DFT results

We ran r2SCANh on chalcopyrite AgGaSe2 (I-42d) and found that its B0 is 58 GPa. Measurements on it find a bulk modulus of 54.8 GPa (chalcopyrite).
When CsCl-type CsI (Pm-3m) is calculated with vdW-DF2, the B0 is 12 GPa. As measured, it has a bulk modulus of 12.4 GPa (298 K, adiabatic).
We ran r²SCAN on rocksalt YSb (Fm3̄m) and found that its B0 is 64 GPa. Measurements on it find a bulk modulus of 58 GPa (synchrotron powder X-ray diffraction under pressure).
When CdO (Fm3̄m) is calculated with HSEsol, the static dielectric constant ε0 is 17.1. As measured, CdO (Fm-3m) has a static permittivity of 18.1.
When Bi4O3(BO3)2 (P21/c) is calculated with HSE06, the calculated Eg^dir is 4.09 eV. Measurements on it find a band gap of 3.02 eV.
We ran r2SCAN+rVV10 on Cs₂AgVS₄ (Fddd) and found that its unit-cell parameter a is 5.812 angstrom, its b-axis length is 13.916 angstrom and its c is 23.981 angstrom. As measured, it has a = 5.846, b = 13.943, c = 24.241 Å (on the paper's own axes).
When GaF3 (R-3c) is calculated with revPBE, the mean atomic volume is 13.2 Å3/atom. Experimentally, GaF3 (R-3c) has a volume of 11.77 Å³/atom (293 K, diffraction).
We ran r²SCAN on Na₂Ti₃O₇ (P2₁/m) and found that its ω_max(Γ) with LO-TO splitting is 953 cm^-1.
We ran r2SCAN0 on Ba₂YInSe₅ (Cmc2₁) and found that its calculated Eg^dir is 3.06 eV. When it is measured, the band gap is 2.31 eV (powder, diffuse reflectance).
We ran LAK on BaTiSi₃O₉ (P6̄c2) and found that its B0 is 123 GPa. In experiments on it, the bulk modulus is 117.9 GPa (benitoite, low-pressure hexagonal, single crystal, single-crystal X-ray diffraction compression).
We ran rev-vdW-DF2 on ilmenite CoTiO₃ and found that its enthalpy of formation is -2.24 eV atom⁻¹. Measurements on CoTiO3 (R-3) find a formation enthalpy of -1207.5 kJ/mol (trigonal, 298 K).
When BaSO4 (Pnma) is calculated with LDA, the calculated band-gap energy is 6.40 eV.
We ran HSEsol on calcite-type FeBO₃ (R3̄c) (remark: in its own antiferromagnetic order) and found that its net magnetic moment μ is 0.00 μB per atom.
When rhombohedral B₄C (R3̄m) is calculated with RPBE, the longitudinal sound velocity is 13.6 km/s, the transverse sound speed cT is 8.47 km/s and the θD is 1412 K. In the lab, B4C (R-3m) shows a longitudinal speed of sound of 14040 m/s (ceramic, ultrasonic), a transverse speed of sound of 8.74 km/s (ceramic, density 2.51 g/cm3) and a Debye temperature of 1480 K (polycrystal, from elastic constants, ultrasonic pulse-echo overlap).
We ran PBE+U on Tb3Fe5O12 (Ia-3d) and found that its unit-cell parameter a is 12.526 angstrom. In the lab, Tb3Fe5O12 (Ia-3d) shows a = 12.436 Å (garnet, 298 K).
When hcp CrH is calculated with AM05, the enthalpy of formation is -0.09 eV atom⁻¹. Experiment gives CrH (P63/mmc) a formation enthalpy of -6 kJ/mol (298 to 423 K).